{"compound": "TiO2 in the rutile structure", "system": "P21/c film in (101) orientation, in-plane lattice locked to IrO2, ideal rutile coordinate system", "method": "LDA", "remark": "not checked against measurements", "lattice constant a [Å]": 4.603, "lattice constant b [Å]": 4.440, "lattice constant c [Å]": 2.927, "volume per formula unit [Å³]": 29.91, "largest deviation of a cell angle from 90° [degrees]": 0.4}
{"compound": "zb-Al0.67Sc0.33N:Zn,Ti with Zn on 4.17% and Ti on 4.17% of cation sites", "system": "no applied stress, one SQS realization with cell contents Al28Sc16Ti2Zn2N48", "method": "r2SCAN+rVV10", "remark": "not checked against measurements", "lattice constant a [Å]": 4.548}
{"compound": "layered hexagonal (held flat) GaN with Ge on 6.25% of the cation sites and compensating vacancies on 2.08% of the cation sites", "system": "stress-free, one quasi-random Ga44Ge3N48 cell", "method": "r2SCAN", "remark": "not checked against measurements", "lattice constant a [Å]": 3.293, "lattice constant c [Å]": 4.762}
{"compound": "Gd-doped wurtzite GaN with Gd on 8.33% of cation sites", "system": "no applied stress, one SQS realization with cell contents Ga44Gd4N48", "method": "LDA", "remark": "not checked against measurements", "lattice constant a [Å]": 3.209, "lattice constant c [Å]": 5.181}
{"compound": "Li2AgSn", "space_group": "F-43m, cubic", "method": "PBEsol", "lattice constant a [Å]": 6.4824, "experiment": "a = 6.552 Å (diffraction)"}
{"compound": "wurtzite AlN with Ca on 16.7% of the cation sites and Zr on 16.7% of the cation sites", "system": "(0001) film at +1% biaxial strain, one quasi-random Al32Ca8Zr8N48 cell", "method": "r2SCAN", "remark": "not checked against measurements", "lattice constant a [Å]": 3.343, "lattice constant c [Å]": 5.107}
{"compound": "layered hexagonal (held flat) ZnO with Mg on 50% of the cation sites", "system": "clamped to the wurtzite phase's (0001) plane at -1% biaxial strain, one quasi-random Zn24Mg24O48 cell", "method": "r2SCAN+rVV10", "remark": "not checked against measurements", "lattice constant a [Å]": 3.215, "lattice constant c [Å]": 4.650}
{"compound": "wurtzite AlN co-doped with Ca (16.7% of cation sites) and Ti (16.7% of cation sites)", "system": "(0001) film, εxx = εyy = +1%, single SQS cell (Al32Ca8Ti8N48)", "method": "r2SCAN", "remark": "not checked against measurements", "lattice constant a [Å]": 3.287, "lattice constant c [Å]": 5.062}
{"compound": "anatase TiO2 with 5 Ti replaced by Zr in a supercell of 8 formula units", "system": "single quasirandom supercell with P2 symmetry at zero stress, a ≤ b along the ideal anatase axes", "method": "r2SCAN+rVV10", "remark": "not checked against measurements", "lattice constant a [Å]": 3.916, "lattice constant b [Å]": 3.916, "lattice constant c [Å]": 10.291, "volume per formula unit [Å³]": 39.46, "largest deviation of a cell angle from 90° [degrees]": 0.3}
{"compound": "rock-salt yttrium phosphide", "space_group": "Fm-3m, cubic", "method": "r2SCAN", "lattice constant a [Å]": 5.683, "experiment": "a = 5.661 Å (X-ray diffraction)"}
{"compound": "the 180° domain wall on (11-20) in wurtzite Ga0.750Sc0.250N", "system": "the armchair inversion boundary, one random arrangement of 240 sites", "method": "r2SCAN+rVV10", "lattice constant a (of a single domain) [Å]": 3.264, "lattice constant c (of a single domain) [Å]": 5.208}
{"compound": "perovskite-phase BaZrO3", "system": "(001) film at +2% biaxial strain, space group Fmmm, pseudocubic axes a ≤ b", "method": "LDA", "remark": "not checked against measurements; its symmetry isn't settled", "lattice constant a [Å]": 4.229, "lattice constant b [Å]": 4.229, "lattice constant c [Å]": 4.097, "volume per formula unit [Å³]": 73.26, "mean bond angle at the anions that join octahedra [degrees]": 171.8}
{"compound": "wurtzite ZnO co-doped with Na (25% of cation sites) and Ga (25% of cation sites)", "system": "no applied stress, one SQS realization with cell contents Zn24Na12Ga12O48", "method": "LDA", "remark": "not checked against measurements", "lattice constant a [Å]": 3.263, "lattice constant c [Å]": 5.190}